Crystal & Symmetry & Theory & Mean atomic volume [Å^3/atom] & lab value \\
\hline
tetragonal GaHgInTe4 & I-4 & SCAN & 33.4 & - \\
monoclinic Ag3Ni2 & C2/m & PET-OMat-S (machine-learned potential) & 14.9 & - \\
monoclinic Ag2Al2SSe3 & C2 & DFT (LDA) & 22.4 & - \\
Al3As2Sb & I-4m2 & DFT-r2SCAN & 25.0 & - \\
B20 CoSi & P2_13 & DFT-PBE & 10.9 & - \\
orthorhombic CoGeNiSi & Pmn2_1 & DFT-PBEsol & 12.2 & - \\
monoclinic HfO4Ti & Pc & DFT-PBEsol & 10.5 & - \\
InGaSe2 & P2/m & SevenNet-l3i5 (machine-learned potential) & 24.5 & - \\
Zn5CdSe3Te3 & P31m & Stillinger-Weber (force field) & 26.4 & - \\
cubic BaPb6Sr & Fm-3m & PET-OMAD-S (machine-learned potential) & 31.1 & - \\
rhombohedral LaY & R-3m & DFT-PBE & 34.5 & - \\
orthorhombic perovskite BaO3Pb & - & DFT-PBE & 16.4 & volume 15.44 Å³/atom (diffraction) \\
TiLi & Pm-3m & SevenNet-0 (machine-learned potential) & 13.9 & - \\
trigonal PtTe2 & P-3m1 & DFT-PBEsol & 24.1 & volume 24.43 Å³/atom (diffraction) \\
wurtzite GaN & P63mc & PET-OMAD-S (machine-learned potential) & 11.4 & volume 11.52 Å³/atom (diffraction) \\
monoclinic In6S3Se2Te & Cm & PET-MAD-S 1.6+D3(BJ) (machine-learned potential) & 28.8 & - \\
tetragonal O4ScTa & I4_1/a & MACE-MPA-0 (machine-learned potential) & 11.2 & - \\
NiAs-type MoN & - & PET-MAD-S 1.6 (machine-learned potential) & 10.0 & MoN (P63mc): volume 10.01 Å³/atom (diffraction) \\
Ge2Sb2Se5 & Cm & DFT-PBEsol & 25.4 & - \\
AuGa2 & Fm-3m & DFT-PBE & 19.9 & volume 18.57 Å³/atom (diffraction) \\
orthorhombic N3TiZr2 & Immm & DFT-PBE & 11.4 & - \\
orthorhombic AsPTa2 & Imm2 & MACE-MPA-0 (machine-learned potential) & 16.5 & - \\
tetragonal Cd2STe & P-4m2 & DFT-PBEsol & 29.2 & - \\
tetragonal AlInN2 & P4/mmm & PET-MAD-S 1.6 (machine-learned potential) & 10.6 & - \\